Computed values

## ZrNH (F-43m, No. 216)
r2SCAN results
Poisson's ratio νH in the Hill approximation: 0.272
polycrystalline P-wave velocity: 7.878 km/s
S-wave velocity of the polycrystalline material: 4.410 km/s
Debye temperature ΘD from the average sound velocity: 668.0 K

## rock-salt lithium bromide (Fm-3m, No. 225)
PET-OMAD-S (machine-learned potential) results
Poisson's ratio νH in the Hill approximation: 0.237
polycrystalline P-wave velocity: 3.894 km/s
S-wave velocity of the polycrystalline material: 2.287 km/s
Debye temperature ΘD from the average sound velocity: 279.0 K
experiment: Poisson's ratio = 0.259 (rock salt, 300 K, Hill average of single-crystal elastic constants, ultrasonic pulse), longitudinal speed of sound = 3.613 km/s (rock salt, 300 K, Hill average of single-crystal elastic constants, ultrasonic pulse), transverse speed of sound = 2.072 km/s (isotropic speed), Debye temperature = 274 K (rocksalt, calorimetric, low-temperature limit)

## CaLaPdZn (Amm2, No. 38)
PBEsol results
Poisson's ratio νH in the Hill approximation: 0.355
polycrystalline P-wave velocity: 3.544 km/s
S-wave velocity of the polycrystalline material: 1.682 km/s
Debye temperature ΘD from the average sound velocity: 193.4 K

## Hf3VC4 (Pm-3m)
GAM results
Poisson's ratio νH in the Hill approximation: 0.207
polycrystalline P-wave velocity: 6.366 km/s
S-wave velocity of the polycrystalline material: 3.868 km/s
Debye temperature ΘD from the average sound velocity: 562.5 K

## Zr3SiC (Pm-3m)
HSE06 results
Poisson's ratio νH in the Hill approximation: 0.409
polycrystalline P-wave velocity: 5.717 km/s
S-wave velocity of the polycrystalline material: 2.247 km/s
Debye temperature ΘD from the average sound velocity: 291.3 K

## InN (F-43m)
PET-OMAD-S (machine-learned potential) results
Poisson's ratio νH in the Hill approximation: 0.325
polycrystalline P-wave velocity: 5.382 km/s
S-wave velocity of the polycrystalline material: 2.739 km/s
Debye temperature ΘD from the average sound velocity: 366.2 K
experiment: InN (P63mc): Debye temperature = 660 K (calorimetric, fit over narrow temperature range, heat capacity Debye fit)

## CrAl4 (Im-3m, No. 229)
SevenNet-0 (machine-learned potential) results
Poisson's ratio νH in the Hill approximation: 0.298
polycrystalline P-wave velocity: 7.862 km/s
S-wave velocity of the polycrystalline material: 4.218 km/s
Debye temperature ΘD from the average sound velocity: 536.5 K

## NbRu2 (Fd-3m, No. 227)
SG4 results
Poisson's ratio νH in the Hill approximation: 0.324
polycrystalline P-wave velocity: 6.345 km/s
S-wave velocity of the polycrystalline material: 3.238 km/s
Debye temperature ΘD from the average sound velocity: 436.6 K

## NbRh7 (Fm-3m, No. 225)
HSE06 results
Poisson's ratio νH in the Hill approximation: 0.256
polycrystalline P-wave velocity: 6.474 km/s
S-wave velocity of the polycrystalline material: 3.709 km/s
Debye temperature ΘD from the average sound velocity: 510.6 K

## TaIrCu4 (F-43m, No. 216)
PBEsol results
Poisson's ratio νH in the Hill approximation: 0.314
polycrystalline P-wave velocity: 5.166 km/s
S-wave velocity of the polycrystalline material: 2.693 km/s
Debye temperature ΘD from the average sound velocity: 387.3 K

## NbRuRhCu (Pmmm, No. 47)
PBEsol results
Poisson's ratio νH in the Hill approximation: 0.316
polycrystalline P-wave velocity: 6.016 km/s
S-wave velocity of the polycrystalline material: 3.122 km/s
Debye temperature ΘD from the average sound velocity: 433.8 K

## La2RuC (Immm, No. 71)
PBEsol results
Poisson's ratio νH in the Hill approximation: 0.310
polycrystalline P-wave velocity: 3.382 km/s
S-wave velocity of the polycrystalline material: 1.773 km/s
Debye temperature ΘD from the average sound velocity: 200.4 K

## zinc-blende MgSe (F-43m)
PBEsol results
Poisson's ratio νH in the Hill approximation: 0.358
polycrystalline P-wave velocity: 4.562 km/s
S-wave velocity of the polycrystalline material: 2.146 km/s
Debye temperature ΘD from the average sound velocity: 242.3 K

## RuPt7 (Fm-3m, No. 225)
PBEsol results
Poisson's ratio νH in the Hill approximation: 0.360
polycrystalline P-wave velocity: 4.502 km/s
S-wave velocity of the polycrystalline material: 2.108 km/s
Debye temperature ΘD from the average sound velocity: 287.6 K

## Gd3Sc3TeO12 (R3, No. 146)
r2SCAN results
Poisson's ratio νH in the Hill approximation: 0.295
polycrystalline P-wave velocity: 6.293 km/s
S-wave velocity of the polycrystalline material: 3.391 km/s
Debye temperature ΘD from the average sound velocity: 482.3 K

## Tl4SbBi3 (P-43m, No. 215)
HSE12s results
Poisson's ratio νH in the Hill approximation: 0.308
polycrystalline P-wave velocity: 2.511 km/s
S-wave velocity of the polycrystalline material: 1.322 km/s
Debye temperature ΘD from the average sound velocity: 128.9 K